Simulation summary

According to MACE-MPA-0 (machine-learned potential), Sr2HfZrO6 (space group Pmna) has a volume of 14.2 Å³ per atom.
According to DFT (PBE), Ba₂SrZr₃O₉ (space group No. 123) has a volume of 15.0 Å³ per atom.
According to DFT-LDA, ilmenite MgSnO₃ has a volume of 11.0 Å³ per atom.
At the vdW-DF-cx level, Mo₂PTe₂ (space group No. 166) shows a net moment of 0.07 μB per atom.
According to SevenNet-0+D3(BJ) (machine-learned potential), InAlPAs (space group P3m1) (+1% biaxial strain in the (0001) plane, other dimensions held) (remark: without LO-TO splitting) has a top optical phonon of 392 cm⁻¹.
At the DFT (PBE) level, La₄Al₃FeO₁₂ (space group No. 229) (+1.2% (001) biaxial strain) (remark: doubtful) shows a density of states within about 0.4 eV of the Fermi level of 0.188 states/eV per atom and a spin polarisation near the Fermi level of -96.12 %.
At the DFT (PBEsol) level, wurtzite MgO (space group P63mc) (at 6 GPa) shows a change in volume of -10.33 %.
At the HSE06@PBE level, Na₄BaS₂Br₂ (space group No. 123) shows a calculated band gap of 3.15 eV.
At the DFT (PBE) level, Au₅Ag (space group No. 10) (+2.4% (001) biaxial strain) (remark: doubtful) shows an energy relative to the unstrained cell of 8.123 meV/atom.
At the DFT (PBEsol) level, hcp Ru (-3.6% (112̄0) biaxial strain) shows a strain normal to the (11-20) plane of 2.852 %.
At the DFT (PBE) level, LaNbS₄ (space group No. 8) (at 2 GPa) shows a density of states within about 0.2 eV of the Fermi level of 0.521 states/eV per atom.
At the r2SCAN meta-GGA level, Ti₄C₃Si (space group No. 194) shows a volume of 11.6 Å³ per atom.
At the DFT (PBEsol) level, Mn (space group No. 213) shows a calculated band gap of 0.00 eV. Measurements on it find a band gap of 0 eV (a metal, no gap).
According to DFT-LDA, GeTi₃O₈ (space group No. 160) (+3.6% (0001) biaxial strain) (remark: doubtful) has a hole mass (harmonic mean over directions) of 1.526 m_e.
According to GLLB-SC, SnPt₂S₆ (space group No. 162) (-2% (0001) biaxial strain) has a hole mass (harmonic mean over directions) of 0.877 m_e.
At the DFT (PBE) level, KGdRu₂S₆ (space group No. 123) shows a density of states within about 0.2 eV of the Fermi level of 0.930 states/eV per atom and a spin polarisation near the Fermi level of 3.19 %.
According to r2SCAN+rVV10, In₂Al₂P₃Sb (space group No. 6) has a transverse speed of sound in a polycrystal of 2.930 km/s and an elastic Debye temperature of 333.0 K.
At the B3LYP level, Al₄NPAs₂ (space group No. 160) (at 9 GPa) shows a calculated smallest direct gap of 1.032 eV.
At the LDA (VWN) level, Ca2CdSnS4 (space group P4/mmm) shows a calculated band gap of 0.00 eV.
According to r2SCAN+D3(BJ), Sb₂Te₃ (space group No. 71) has a density of 6.719 g/cm³, a mean distance to the nearest neighbour of 3.079 Å, a lattice constant a of 4.384 Å, a lattice constant b of 6.278 Å, a lattice constant c of 22.50 Å and a shortest distance from Sb to another atom of 3.028 Å. Experiment gives Sb2Te3 (R-3m) a density of 6.5 g/cm³ (300 K).
According to SevenNet-l3i5 (machine-learned potential), Ag₂PdSn (space group No. 6) has a volume of 18.3 Å³ per atom.
According to r2SCAN meta-GGA, SnSi5 (space group C2/m) has a hole mass (harmonic mean over directions) of 0.192 m_e.
According to optB86b-vdW, ScCu₂InO₄ (space group No. 12) has a calculated band gap of 1.26 eV.
At the PBE+U level, BiFeO3 (space group R3m) (at 12 GPa) (remark: doubtful) shows a largest spin moment on one atom of 4.234 μB. When BiFeO3 (R3c) at ambient pressure is measured, the ordered moment is 3.75 μB (for Fe).
At the DFT (PBE) level, La₂Mn₂O₃Se₂ (space group No. 139) (antiferromagnetic order between adjacent (101) planes) shows a calculated smallest direct gap of 0.610 eV.
At the r2SCAN meta-GGA level, CaSrTi2O6 (space group Pmm2) (-0.5% biaxial strain in the (001) plane) shows a volume of 11.8 Å³ per atom.
According to MACE-MPA-0 (machine-learned potential), Hf3NbO8 (space group Pmm2) has an energy of formation of -3.40 eV per atom.
At the PW91 level, CsCl-type InTe shows a volume of 29.1 Å³ per atom. Experiment gives InTe (Fm-3m) a volume of 29.22 Å³/atom (diffraction).
At the DFT (PBE) level, Mn3Rh2Al3 (space group P-6m2) shows a density of states within about 0.2 eV of the Fermi level of 0.714 states/eV per atom, a spin polarisation near the Fermi level of -19.77 % and a largest spin moment on one atom of 3.484 μB.
At the DFT-LDA level, MoTe₄Br (space group No. 2) (at 4 GPa) shows a calculated band gap of 0.50 eV.
According to DFT (PBEsol), NiSi (space group No. 65) has an energy of formation of -0.39 eV per atom. When NiSi (Pnma) is measured, the formation enthalpy is -20.5 kcal/mol (298 K, listed as formation energy).
According to PET-OMat-S (machine-learned potential), CsPbCl₃ (space group No. 140) has a volume of 36.7 Å³ per atom. When CsPbCl3 (Pm-3m) is measured, the volume is 35.22 Å³/atom (diffraction).